First-principles data

| compound | symmetry | system | experimental value | theory | remark | volume per atom [Å³ per atom] |
|---|---|---|---|---|---|---|
| BaCa3Zn2N2As2 | Pm | - | - | PET-OMat-S (machine-learned potential) | - | 21.9 |
| rhombohedral Ga₇As₃Bi₄ | No. 160 | - | - | PET-OMAD-S (machine-learned potential) | - | 27.6 |
| tetragonal RuCu₃Al₅ | No. 119 | - | - | DFT (PBEsol) | - | 15.4 |
| orthorhombic BaSrCdP₂ | No. 36 | - | - | DFT-LDA | - | 27.0 |
| triclinic ZrTeSe | No. 1 | P1-ordered, unlike-pair fraction 67% | - | DFT (PBEsol) | - | 23.3 |
| NiWO4 | P2/c | +4.5% uniaxial strain along [010] | unstrained NiWO4 (P2/c): volume = 10.65 Å³/atom (diffraction) | HSE06 hybrid DFT | - | 10.9 |
| tetragonal Mg₆LaSc | No. 123 | - | - | r2SCAN meta-GGA | - | 24.4 |
| hexagonal B₂Br₃I₃ | No. 174 | under an applied pressure of 1 GPa | - | r2SCAN+D3(BJ) | - | 32.3 |
| triclinic Pb₄H₆Cl₁₀Si₄ | No. 2 | - | - | PET-OMat-S+D3(BJ) (machine-learned potential) | - | 25.7 |
| tetragonal LaPdGeN | No. 129 | - | - | r2SCAN meta-GGA | - | 17.6 |
| orthorhombic PtRh₃Al | No. 44 | - | - | optPBE-vdW | - | 14.5 |
| tetragonal Sc₃Cd₂In | No. 123 | (100)-plane biaxial strain: -1.2% | - | BEEF-vdW | - | 22.5 |
| rhombohedral V₃Al₂C₂N₃ | No. 160 | (101̄0)-plane biaxial strain: -1% | - | MACE-MPA-0 (machine-learned potential) | - | 8.7 |
| Zr3Ni4Ge2Si2 | Immm | +2% biaxial strain in the (010) plane | - | PET-OMat-S (machine-learned potential) | - | 15.1 |
| cubic Y₄Ir₇Pb₆ | No. 229 | - | - | vdW-DF3-opt1 | - | 20.3 |
| orthorhombic Al₂ZrO₅ | No. 63 | - | - | HSE06 hybrid DFT | - | 11.1 |
| monoclinic PtAgRu₆ | No. 10 | - | - | MACE-MPA-0 (machine-learned potential) | - | 14.5 |
| rhombohedral COS | No. 160 | - | - | DFT-LDA | - | 17.8 |
| InYTe2 | P4/mmm | - | - | DFT (PBEsol) | - | 27.8 |
| rhombohedral Co₂CuAl₄ | No. 166 | - | - | optPBE-vdW | - | 13.4 |
| rock-salt ScSe | Fm-3m | -4.5% biaxial strain in the (111) plane | unstrained ScSe (Fm-3m): volume = 20.09 Å³/atom (diffraction) | rSCAN | - | 19.6 |
| monoclinic C₁₄H₁₂F₄Br₂N₂ | No. 14 | - | - | HSE06+D3 | doubtful: two programs disagree under rVV10 | 11.3 |
| monoclinic In₂PAs | No. 6 | - | - | DFT (PBEsol) | - | 26.8 |
| trigonal Pt₉LiAg₂ | No. 164 | (0001)-plane biaxial strain: -0.8% | - | SevenNet-0 (machine-learned potential) | - | 15.6 |